Simulation summary

crystal  space group  case  observed  theory  remark  maximum zone-center phonon frequency (no LO-TO splitting) [cm^-1]
zirconium vanadium nitride (ZrV4N5)  Immm, no. 71  -  -  PET-OMAD-S (machine-learned potential)  without LO-TO splitting  700
Ti2Pt2GeSi  R3m  -  -  MACE-MPA-0 (machine-learned potential)  without LO-TO splitting  292
WMoSe4  -  sheet  -  Stillinger-Weber (force field)  without LO-TO splitting  392
Sb2SSeTe  R3m, no. 160  -  -  PBE+D3  without LO-TO splitting  228
tantalum niobium phosphide (Ta2NbP3)  Pmc2_1, no. 26  -  -  MACE-MPA-0 (machine-learned potential)  without LO-TO splitting  389
strontium ruthenium niobium oxide (Sr2RuNbO6)  I4/m, no. 87  -  -  MACE-MPA-0 (machine-learned potential)  without LO-TO splitting  683
Ga2CS  R3m  +1% uniaxial strain along [0001]  -  DFT-PBE  without LO-TO splitting  591
sodium indium scandium oxide (Na2InScO4)  P-3m1, no. 164  -  -  MACE-MPA-0 (machine-learned potential)  without LO-TO splitting  584
iron carbonate (FeCO3)  R-3c, no. 167  at 5 GPa  -  MACE-MPA-0 (machine-learned potential)  without LO-TO splitting  1320
wurtzite GaAs  P63mc  -1.2% biaxial strain in the (0001) plane  GaAs (P63mc): highest zone-centre phonon = 267 cm⁻¹ (nanostructure, Raman scattering at room temperature)  PET-OMat-S+D3(BJ) (machine-learned potential)  without LO-TO splitting  270
ordered SbOBr0.5I0.5  P4mm, no. 99  -  -  MACE-MPA-0+D3(BJ) (machine-learned potential)  without LO-TO splitting  433
aluminum nitride (AlN)  -  -1% axial strain in the [11-20] direction  AlN (F-43m): highest zone-centre phonon = 646 cm⁻¹ (film, infrared spectroscopic ellipsometry)  PET-MAD-S 1.6 (machine-learned potential)  without LO-TO splitting  737
CSiO4  F-43m  -  -  DFT-PBE  without LO-TO splitting  1282
AlCo intermetallic  Pm-3m, no. 221  in the unit cell of SiCo  -  MACE-MPA-0 (machine-learned potential)  without LO-TO splitting  389
titanium niobium carbide (Ti3Nb3C4)  P-3m1, no. 164  -  -  MACE-MPA-0 (machine-learned potential)  without LO-TO splitting  631
NiAs-type rhodium monotelluride  -  -  -  DFT-PBE  without LO-TO splitting  179